Computed values

1. GaBP2 in P3m1: PBEsol elastic constant C33 310.2 GPa, elastic constant C44 66.51 GPa, Poisson's ratio (Hill average) 0.206, Vickers hardness (empirical estimate) 12.31 GPa, longitudinal speed of sound in a polycrystal 7.611 km/s, transverse speed of sound in a polycrystal 4.632 km/s
2. wurtzite ZnTe in P6_3mc, +2.4% uniaxial strain along [0001]: HSE06 calculated band gap 2.14 eV [experiment: ZnTe (P63mc): band gap 2.3 eV (nanostructure, micro-photoluminescence of single nanowires at room temperature)]
3. AlTi in P-3m1: PBEsol volume 16.4 Å³ per atom
4. ZnMgO2 in P4/mmm, +1.6% biaxial strain in the (110) plane: LDA energy relative to the unstrained cell 4.310 meV/atom, mean in-plane stress, positive in tension 4.417 GPa
5. AlCuWTi in F-43m: r2SCAN (remark: without LO-TO splitting) top optical phonon 297 cm⁻¹
6. antifluorite Na2Se, at 3 GPa: PBEsol (remark: without LO-TO splitting) top optical phonon 197 cm⁻¹
7. NaPd in Fd-3m: AM05+SOC mean Fermi velocity 4.340 10⁵ m/s
8. Ca4Se3S in Pm-3m: PET-OMAD-S (machine-learned potential) volume 24.5 Å³ per atom
9. CaCu5-type YCu5 in P6/mmm: r2SCAN volume 14.6 Å³ per atom [experiment: volume 14.76 Å³/atom (diffraction)]
10. fluorite-type SrCl2 in Fm-3m: HSE06@PBE calculated smallest direct gap 6.844 eV [experiment: band gap 7.5 eV]
11. KO3Br in R3m, +1.2% biaxial strain in the (0001) plane: r2SCAN lattice constant a 6.027 Å, density 3.272 g/cm³, mean distance to the nearest neighbour 1.919 Å, shortest distance from K to its first shell of neighbours 2.899 Å, longest distance from K to its first shell of neighbours 3.072 Å, strain normal to the (0001) plane -1.370 % [experiment: unstrained KO3Br (R3m): a = 6.011, c = 8.152 Å, density 3.27 g/cm³]
12. KCsI2 in P4/mmm: PET-OMAD-S (machine-learned potential) volume 50.3 Å³ per atom
13. Zn2CdSb2 in P-3m1: PBE+D3(BJ) density of states within about 0.2 eV of the Fermi level 0.260 states/eV per atom
14. BiCoTi in F-43m: PBEsol (remark: without LO-TO splitting) top optical phonon 241 cm⁻¹
15. NiCoSi2 in P4/mmm: PBEsol resistivity times mean free path, ρλ (in the basal plane) 8.254 10⁻¹⁶ Ω m², resistivity times mean free path, ρλ (along c) 10.48 10⁻¹⁶ Ω m²
16. W2TaNb in P4/mmm: PET-OMAD-S (machine-learned potential) bulk modulus 224 GPa